Compound  Symmetry  Method  Remark  Result  experimental value
GaV4S8  F-43m  revPBE+D3  -  calculated bandgap energy 0.0 eV  band gap = 0.26 eV (cubic lacunar spinel, single crystal, 300 K, infrared reflectivity)
chalcopyrite copper gallium telluride  -  vdW-DF2  -  shear modulus (isotropic average) 19.1 GPa; E$_{iso}$ 48.7 GPa; polycrystalline Poisson's ratio ν 0.272; elastic stiffness coefficient c$_{11}$ 52.1 GPa; elastic stiffness coefficient c$_{12}$ 27.6 GPa; elastic stiffness coefficient c$_{13}$ 27.4 GPa  Young's modulus = 60.4 GPa (chalcopyrite, ultrasound)
kyawthuite (bismuth antimonate)  -  r2SCAN+rVV10  -  unit-cell parameter a 12.012 Å; b lattice parameter 4.904 Å; c-axis lattice parameter 5.456 Å; β angle 105.82 degrees  b = 4.878 Å (single crystal, single-crystal XRD, on the paper's own axes)
calcite-type iron borate  R-3c, no. 167  RPBE  -  cell volume per atom 9 Å³/atom  volume = 8.95 Å³/atom (diffraction)
FeGa3  P42/mnm  rVV10  -  cell volume per atom 17 Å³/atom  volume = 16.07 Å³/atom (diffraction)
paraelectric antimony sulfoiodide  Pnma, no. 62  BLYP  it relaxed far from the starting structure; of the electrons alone, at long wavelengths  optical refractive index 2.10; birefringence δ 1.18  SbSI (phase not stated): refractive index = 2.7 (least principal value)
Ba3ThSe7  Imm2  vdW-DF-cx  -  unit-cell parameter a 5.783 Å; b lattice parameter 12.384 Å; c-axis lattice parameter 9.457 Å  -
ilmenite-type magnesium titanate  -  r²SCAN  -  shear modulus (isotropic average) 96.6 GPa; E$_{iso}$ 246 GPa; polycrystalline Poisson's ratio ν 0.273; elastic stiffness coefficient c$_{11}$ 349 GPa; elastic stiffness coefficient c$_{12}$ 147 GPa; elastic stiffness coefficient c$_{13}$ 92.4 GPa  -